Calculated properties

[r²SCAN] RhAuCu4 (Pmmm), -1.5% biaxial strain in the (001) plane: length of lattice vector a = 2.721 Å, unit cell dimension b = 3.340 Å, cell length c = 8.511 Å, theoretical density = 11.89 g cm⁻³, nearest-neighbor distance averaged over all atoms = 2.541 Å, shortest Au–neighbor distance in the first coordination shell = 2.672 Å
[r2SCAN+D3(BJ)] W2MoS2Se2Te2 (P3m1): length of lattice vector a = 3.319 Å, cell length c = 20.48 Å, theoretical density = 7.995 g cm⁻³, nearest-neighbor distance averaged over all atoms = 2.554 Å, shortest W–neighbor distance in the first coordination shell = 2.442 Å, longest W bond length in the first coordination shell = 2.535 Å
[r²SCAN] BaGa2Se4 (Cccm), biaxial ε∥ = +1.5%, (010) plane: length of lattice vector a = 6.396 Å, unit cell dimension b = 11.28 Å, cell length c = 11.63 Å, theoretical density = 4.691 g cm⁻³, nearest-neighbor distance averaged over all atoms = 2.563 Å, shortest Ba–neighbor distance in the first coordination shell = 3.413 Å; vs lab value: unstrained BaGa2Se4 (SrAl2Se4 type, Cccm): density = 4.78 g/cm³ (directly measured density)
[GGA-PBEsol] TiWN2 (P3m1), +1.6% uniaxial strain along [1-100]: length of lattice vector a = 3.081 Å, cell length c = 11.60 Å, theoretical density = 9.153 g cm⁻³, nearest-neighbor distance averaged over all atoms = 1.942 Å, shortest W–neighbor distance in the first coordination shell = 1.935 Å, longest W bond length in the first coordination shell = 2.089 Å
[r²SCAN] Hg2Ge2PAs3 (C2), biaxial ε∥ = +1%, (001) plane: length of lattice vector a = 8.457 Å, unit cell dimension b = 11.37 Å, cell length c = 8.316 Å, theoretical density = 6.665 g cm⁻³, nearest-neighbor distance averaged over all atoms = 2.463 Å, shortest As–neighbor distance in the first coordination shell = 2.444 Å
[HSE] Sr2HfPtO6 (C2/m): length of lattice vector a = 9.796 Å, unit cell dimension b = 5.648 Å, cell length c = 5.698 Å, theoretical density = 8.338 g cm⁻³, nearest-neighbor distance averaged over all atoms = 2.112 Å, conventional unit-cell parameter β = 125.4 degrees
[r²SCAN] NiAgPd2In2 (P3m1), biaxial ε∥ = +1%, (11-20) plane: length of lattice vector a = 4.515 Å, cell length c = 5.623 Å, theoretical density = 10.29 g cm⁻³, nearest-neighbor distance averaged over all atoms = 2.693 Å, shortest Ag–neighbor distance in the first coordination shell = 2.756 Å, longest Ag bond length in the first coordination shell = 3.190 Å
[r²SCAN] L10 VRh, at 3 gigapascals: length of lattice vector a = 2.708 Å, cell length c = 3.611 Å, theoretical density = 9.646 g cm⁻³, nearest-neighbor distance averaged over all atoms = 2.632 Å, shortest V–neighbor distance in the first coordination shell = 2.632 Å, longest V bond length in the first coordination shell = 2.708 Å; vs lab value: VRh (P4/mmm) at ambient pressure: a = 2.749, c = 3.595 Å (diffraction)
[r²SCAN] Sc2AgZn (Pmma), +1.5% biaxial strain in the (001) plane: length of lattice vector a = 4.855 Å, unit cell dimension b = 3.409 Å, cell length c = 9.493 Å, theoretical density = 5.563 g cm⁻³, nearest-neighbor distance averaged over all atoms = 2.897 Å, lattice strain perpendicular to the (001) planes = -1.005 %
[r²SCAN] Cu8Ge (I4/mmm), at 20 GPa: length of lattice vector a = 7.364 Å, cell length c = 3.560 Å, theoretical density = 9.993 g cm⁻³, nearest-neighbor distance averaged over all atoms = 2.442 Å, shortest Ge–neighbor distance in the first coordination shell = 2.467 Å, longest Ge bond length in the first coordination shell = 2.495 Å
[r²SCAN] Rb3IrH6 (Fm-3m), at 3 GPa: length of lattice vector a = 8.427 Å, theoretical density = 5.046 g cm⁻³, nearest-neighbor distance averaged over all atoms = 2.023 Å, average distance from the Ir site to its 6 nearest neighbors = 1.666 Å
[r²SCAN] AuNi2InSn4 (P-3m1), -1% biaxial strain in the (11-20) plane: length of lattice vector a = 4.217 Å, cell length c = 10.52 Å, theoretical density = 9.176 g cm⁻³, nearest-neighbor distance averaged over all atoms = 2.626 Å, shortest In–neighbor distance in the first coordination shell = 2.633 Å, longest In bond length in the first coordination shell = 2.633 Å